Calculated properties

Formula	Symmetry	System	Method	Remark	Calculated band gap E<sub>g</sub> [eV]	experiment
Sc<sub>8</sub>AlInBi<sub>2</sub>N<sub>4</sub>	Imm2, No. 44	-	HSE06	-	0.00	-
YHfP<sub>2</sub>	-	thin (11-20)-oriented layer, slab thickness of about 8 Å, indexed in the ordered cell, Y atoms nearest the surface replaced with Lu	HSE12s	-	0.00	-
Ta<sub>3</sub>TiCu<sub>6</sub>Ga<sub>2</sub>	Cm, No. 8	-	HSE06	-	0.00	-
Zr<sub>3</sub>NbPd<sub>2</sub>	P4/mmm, No. 123	-	r²SCAN	-	0.00	-
WMoRu<sub>6</sub> (10-11)	P-3m1, No. 164	8.3 Å slab	HSE06	-	0.00	-
BrCl	Cmcm, No. 63	-	PBEsol+D3(BJ)	-	1.66	-
Sr<sub>2</sub>FeTaO<sub>6</sub>	P2<sub>1</sub>/c, No. 14	-	r²SCAN-L	not the ground state	0.49	Sr2FeTaO6 (alloy, Pnma): band gap 2.08 eV (nanostructure, diffuse reflectance)
SrNiGeN	P4/nmm	-	HSE06	-	0.00	-
KH	Fm-3m, No. 225	-	GW (G0W0 from PBE)	-	5.91	-
Pd<sub>3</sub>Ag (111)	Pm-3m, No. 221	9.0 Å slab	PBEsol	-	0.00	-
Sn<sub>2</sub>GeSi<sub>2</sub> (100)	C2/m, No. 12	H-passivated thin film, t = 10.4 Å	HSE06	-	0.62	-
Pd<sub>2</sub>NiTe<sub>2</sub> (010)	Ibam, No. 72	5.6 Å slab	HSE06	-	0.00	-
TaCrB<sub>4</sub>	P6/mmm, No. 191	-	HSE06	-	0.00	-
In<sub>3</sub>B<sub>2</sub>PAs<sub>4</sub>	Imm2, No. 44	-	mBEEF	doubtful: so small a gap may close between the k-points	0.03	-
YTe<sub>2</sub>	-	thin (100)-oriented layer, thickness of about 11 Å, with substitution of the outermost Te by S	HSE06	-	0.00	-
TaCoTe<sub>5</sub>	Cmcm, No. 63	-	HSE06	-	0.00	-
Rb2CaZn2Se4	C2/m	(010) surface, 6.2 Å film	HSE06	-	1.35	-
BaMgBi2	P4/nmm	-	PBEsol	-	0.00	-
PtPd<sub>4</sub>Bi	-	thin (010)-oriented layer, slab thickness of about 8 Å, indexed in the ordered cell, Pd atoms nearest the surface replaced with Ni	HSE12	-	0.00	-
MgZn<sub>2</sub>F<sub>6</sub>	P-31m, No. 162	-	r²SCAN	-	5.31	-
Zr<sub>3</sub>IrRh<sub>2</sub>Zn<sub>3</sub> (10-10)	P-62m, No. 189	18.8 Å slab	HSE06	-	0.00	-
SrZnBiH (11-20)	P3m1, No. 156	11.2 Å slab	HSE06	-	1.71	-
Ba<sub>3</sub>FeSn<sub>2</sub>O<sub>9</sub>	P-3m1, No. 164	-	HISS	-	0.00	-
LaCuO<sub>3</sub> (100)	P2<sub>1</sub>/c, No. 14	12.8 Å slab	HISS	-	3.46	-
NbV<sub>3</sub>Te<sub>8</sub>	R-3m, No. 166	-	PBEsol+DMFT	-	0.00	-
Sr<sub>2</sub>Ni<sub>2</sub>Sn<sub>2</sub>N (010)	C2/m, No. 12	10.4 Å slab	r²SCAN+rVV10	-	0.00	-
MgZrPdAg	F-43m	(110) surface, 13.9 Å film	HSE06	-	0.00	-
CdPbAsP (010)	Cc, No. 9	12.9 Å slab	r²SCANh	-	0.77	-
Sr<sub>2</sub>Ti<sub>2</sub>AsSbOF<sub>2</sub> (100)	I4mm, No. 107	8.1 Å slab	HSE06	-	0.32	-
NbSn<sub>2</sub>S<sub>4</sub>Se<sub>2</sub>	C2/m, No. 12	freestanding sheet, thickness of 3 layers	HSE06+D3(BJ)	-	0.00	-
Co2Ni3	R-3m	(0001) surface, 10.0 Å film	r²SCAN	-	0.00	-
KAgF<sub>3</sub> (100)	Pnma, No. 62	9.2 Å slab	r²SCAN	-	0.00	-